Calculated properties

When manganese-site zinc in CaMnF5 (#15) (1/4 substitution) is calculated with GGA-PBEsol (remark: not the ground state), the calculated largest energy gap near the Fermi level is 0.625 eV and the calculated E_gap (HOMO-LUMO) is 0.187 eV.
When a neutral lead-on-sulfur antisite defect (site 1 of 5) in ordered PbS0.625Se0.375 (#6) (32-atom supercell) is calculated with GGA-PBEsol (remark: doubtful: the moment doesn't fit the electron count, so bands are partly filled on this k-mesh), the net spin magnetic moment per cell is 1.753 μB and the largest local magnetic moment (spin contribution) is 0.367 μB.
When a neutral Mg vacancy in MgScCu2Ga2 (P-3m1) (36-atom cell) is calculated with r²SCAN, the average nearest-neighbor outward relaxation at the defect site is -0.088 Å and the maximum atomic displacement in the host lattice is 0.240 Å.
When TiNiAl2 (#63) is calculated with MACE-MPA-0 (machine-learned potential), the ΔEf is -0.5 eV/atom.
When ordered ZrTe0.5Se1.5 (#8) is calculated with HSE, the ΔEf is -1.2 eV/atom.
When the (110) CaY3Bi4 surface (#13) (d_slab = 11.2 Å) is calculated with vdW-DF3-opt2 (remark: doubtful), the density of states N(E) averaged over approximately EF ± 0.2 eV is 0.677 states/eV per atom.
We ran HSE on a neutral vacant sulfur site (site 2 of 3) in FeMn2S4 (#8) (28-atom supercell, referenced to the pure elements) (remark: doubtful: it includes the strain energy of another functional's geometry) and found that its defect formation enthalpy ΔHf is 2.6 eV.
We ran LDA on Zr5S2 (#15) (remark: doubtful: it includes the strain energy of another functional's geometry) and found that its ΔEf is -1.1 eV/atom.
When lead-site bismuth (site 4 of 4) in Pb4SnS3Se2 (#44) (1/12 substitution) is calculated with HSE, the calculated largest energy gap near the Fermi level is 0.458 eV and the calculated E_gap (HOMO-LUMO) is 0.000 eV.
When a sheet of NiS2 (P21/c) (2 layers) is calculated with rVV10, the calculated minimum direct band gap is 0.819 eV.
We ran r²SCAN on Sr2AgPdNi2Au6 (#5) (remark: doubtful) and found that its density of states N(E) averaged over approximately EF ± 0.4 eV is 0.427 states/eV per atom and its ΔE_mix vs. P-6m2 Sr2AgPdAu8 and P-6m2 Sr2AgPdNi8 is -14.04 meV/atom.
We ran r2SCAN+rVV10 on SrLa5Au6 (#12) and found that its density of states N(E) averaged over approximately EF ± 0.4 eV is 0.752 states/eV per atom.
Experimentally, Ag2In2SiSe6 (Cc) has a band gap of 1.76 eV (100 K, optical absorption edge). We ran BEEF-vdW on Ag2In2SiSe6 (#9) and found that its calculated largest energy gap near the Fermi level is 0.614 eV and its calculated E_gap (HOMO-LUMO) is 0.614 eV.
When the (100) HfW2TiO8 surface (#44) (d_slab = 10.1 Å) is calculated with r²SCAN, the calculated energy band gap is 0.0 eV.
We ran MACE-MPA-0 (machine-learned potential) on a neutral Ni vacancy in Ta2V3Ni (R-3m) (24-atom cell, from the pure elements) and found that its defect formation enthalpy ΔHf is 2.6 eV.
When a thin (110)-oriented layer of Ti2ZnGe3 (~8 Å thick, indexed on the ordered crystal's axes) is calculated with GGA-PBEsol, the density of states N(E) averaged over approximately EF ± 0.2 eV is 0.642 states/eV per atom.